Compound & Symmetry & Case & experimental value & Method & Remark & Minimum over k of Ec(k) − Ev(k) in r2SCAN-based G0W0 [eV] & ΔEg (direct minus fundamental, G0W0 from r²SCAN) [eV] \\
\hline
Sb2SeS2 & Pnma & start: r²SCAN & Sb2SeS2 (alloy, Pnma): band gap 1.42 eV (film, optical transmission) & G0W0@r²SCAN & - & 0.57 & 0.22 \\
KNa2Sb & Fm-3m & start: r²SCAN & band gap 1.0 eV (cubic, p-type photocathode) & G0W0@r²SCAN & - & 2.03 & 0.00 \\
Sr3Al2N4 & Pnna & start: r²SCAN & - & G0W0@r²SCAN & - & 3.49 & 0.07 \\
Ca6TiO8 & Fm-3m & start: r²SCAN & - & G0W0@r²SCAN & - & 6.09 & 0.00 \\
K3ScSi2O7 & P63/mmc & start: r²SCAN & - & G0W0@r²SCAN & - & 6.39 & 0.00 \\
BeTe & F-43m & start: r²SCAN & smallest direct gap 4.2 eV & G0W0@r²SCAN & - & 5.07 & 1.82 \\
Zn2GeS4 & I-4 & start: r²SCAN & - & G0W0@r²SCAN & - & 3.56 & 0.00 \\
ErHSe & P-6m2 & start: r²SCAN & - & G0W0@r²SCAN & 4f levels left out & 3.33 & 0.62 \\
LaYO2(O2) & Cm & start: r²SCAN & - & G0W0@r²SCAN & - & 6.28 & 0.13 \\
cristobalite-type PON & I212121 & start: r²SCAN & - & G0W0@r²SCAN & - & 8.54 & 0.42 \\
ilmenite-type LiAsO3 & R-3 & start: r²SCAN & - & G0W0@r²SCAN & - & 7.58 & 0.22 \\
ilmenite-type ZnTiO3 & R-3 & start: r²SCAN & band gap 3.06 eV & G0W0@r²SCAN & - & 5.14 & 0.02 \\
Mg3Te2Se & Cc & start: r²SCAN & - & G0W0@r²SCAN & - & 4.05 & 0.00 \\
Li6Si2O7 & P-421m & start: r²SCAN & - & G0W0@r²SCAN & - & 8.62 & 0.19 \\
Ca6OS5 & C2/m & start: r²SCAN & - & G0W0@r²SCAN & - & 5.08 & 0.58 \\
Tb4O4S3 & Amm2 & start: r²SCAN & - & G0W0@r²SCAN & 4f levels left out & 3.80 & 0.00 \\
dolomite-type BaTi(BO3)2 & R-3 & start: r²SCAN & - & G0W0@r²SCAN & - & 5.06 & 0.00 \\
BaGa(BO3)F2 & P63/m & start: r²SCAN & - & G0W0@r²SCAN & - & 9.02 & 0.41 \\
SnP2S6 & R3 & start: r²SCAN & - & G0W0@r²SCAN & - & 2.67 & 0.24 \\
double perovskite Ba2InSbO6 & - & start: r²SCAN & - & G0W0@r²SCAN & - & 3.09 & 0.00 \\
cubic antiperovskite K3AuO & - & start: r²SCAN & - & G0W0@r²SCAN & - & 1.61 & 0.04 \\
SrAuO2 & C2/m & start: r²SCAN & - & G0W0@r²SCAN & - & 3.46 & 0.30 \\
Sb2Se2S & R-3m & start: r²SCAN & Sb2Se2S (alloy, Pnma): band gap 1.25 eV (nanostructure, optical absorption) & G0W0@r²SCAN & - & 0.58 & 0.00 \\
In3AlP4 & P-43m & start: r²SCAN & In3AlP4 (alloy, P63mc): band gap 2.05 eV (nanostructure, 300 K, cathodoluminescence) & G0W0@r²SCAN & - & 2.12 & 0.00 \\